DFT results

Within r2SCAN, tetragonal Mo4AlSn [I422] is found to have an elastic constant C33 of 303.6 GPa, an elastic constant C44 of 69.11 GPa and a Poisson's ratio (Hill average) of 0.395. rhombohedral InGaCrAlO6 [R3] (FM configuration) was studied in HISS, where its calculated band gap equals 5.3 eV. trigonal Hf3Pt2S7Se3 [P3m1] was studied in r2SCAN+D3(BJ), where its formation energy equals -1.3 eV per atom. In experiments on SiAs (C2/m), the band gap is 1.45 eV (powder, diffuse reflectance). SiAs [R3m] was studied in r2SCAN+D3(BJ), where its calculated band gap equals 0.5 eV.